First-principles data

Q: What does r2SCAN give for a random alloy of LaGdO3 in P-3m1?
A: The alloy mixing energy E_mix is 12.1 meV per atom, the interaction parameter Ω is 0.121 eV per shared site, the crystal density is 7.46 g/cm³ and the volume in excess of the Vegard's law prediction is 0.2 %.

Q: What does r²SCAN+rVV10 give for rhombohedral As2Se2S (10-14) in R-3m (terminated by As over Se)?
A: The directionally averaged tensile surface stress is 0.0 N/m.

Task: estimate the r²SCAN+rVV10 with HSE06 band edges result for Fe incorporated on the Mg sublattice in tetragonal Mg2Cd3TeS4 in I-4m2.
Answer: number of unpaired electrons (q = +1) 5 and number of unpaired electrons (q = 0) 4

Q: What does r2SCAN give for interstitial W diffusion in monoclinic hafnium dioxide (+2 charge state) (remark: The program warned of excitonic_instability at the lowest form or on the highest hop, so an electronic state may not be the lowest; At the highest saddle the closed shell isn't the lowest electronic state; If the spin changes on the way, to 2 unpaired electrons, the barrier in r2SCAN could be as low as 2.65 eV; If the spin changes on the way, to 2 unpaired electrons, the barrier in HSE06 could be as low as 2.78 eV; this method missed its lab check)?
A: The ΔEm ([1 0 1] direction) is 3.13 eV.

Task: estimate the HSE06 result for Cl incorporated on the O sublattice in rhombohedral Ba3Sc4O9 in R-3m (Wyckoff site 18h, x = 0.16, y = 0.84, z = 0.78) (remark: further charges may be stable).
Answer: (0/+1) level relative to the valence band maximum 4.39 eV and (0/+1) level's depth below the conduction band minimum 0.57 eV

Task: estimate the r²SCAN with HSE06 band edges result for a Li-on-Ta antisite in β-lithium orthotantalate (at the chemical potential limit most favorable to the defect).
Answer: midgap formation energy 1.98 eV

Q: What does r²SCAN with HSE06 band edges give for hexagonal gallium(III) phosphide?
A: The p-type pinning energy E_pin(p) − E_VBM is -0.75 eV and the n-type pinning energy below the conduction band minimum is -0.09 eV.

As measured, BiFeO3 (R3c) has a volume of 12.46 Å³/atom (298 K, diffraction).
Q: What does r²SCAN+U give for α-BFO?
A: The mean atomic volume is 12.5 Å³/atom.